Calculated properties

Ag<sub>4</sub>B<sub>3</sub>C in P-6m2
functional: r2SCAN
ΔE<sub>f</sub>: 0.52 eV per atom

WCo in P-6m2
functional: PBE
ΔE<sub>f</sub>: 0.23 eV per atom

In2Ga3Sc3N8 in Pm
functional: SevenNet-l3i5 (machine-learned potential)
ΔE<sub>f</sub>: -0.75 eV per atom

In<sub>5</sub>P<sub>2</sub>Sb<sub>3</sub> in Imm2
functional: LDA
ΔE<sub>f</sub>: -0.11 eV per atom

rubidium hexafluorostannate in P-3m1
functional: LDA
remark: doubtful: it includes the strain energy of another functional's geometry
ΔE<sub>f</sub>: -2.95 eV per atom

Nb4FeSe8 in C2/m
functional: LDA
remark: doubtful: it includes the strain energy of another functional's geometry
ΔE<sub>f</sub>: -0.87 eV per atom

TiCu in P-6m2
functional: PBE
remark: doubtful: it includes the strain energy of another functional's geometry
ΔE<sub>f</sub>: 0.12 eV per atom
experiment: TiCu (P4/nmm): formation enthalpy -22.25 kJ/mol, or -0.1153 eV/atom (calorimetry)

ZnB2CSi in Pmn21
functional: SCAN
remark: doubtful: it includes the strain energy of another functional's geometry
ΔE<sub>f</sub>: 0.43 eV per atom

Ti<sub>4</sub>CaSrBa<sub>2</sub>O<sub>12</sub> in Imm2
functional: LDA
ΔE<sub>f</sub>: -3.54 eV per atom

HgMnRbCsF<sub>6</sub> in F-43m
functional: PBE
ΔE<sub>f</sub>: -2.36 eV per atom

KRb3H4 in Pm-3m
functional: PBE
ΔE<sub>f</sub>: -0.31 eV per atom

Ti<sub>2</sub>PbCaO<sub>5</sub>S in Amm2
functional: PBE
ΔE<sub>f</sub>: -2.45 eV per atom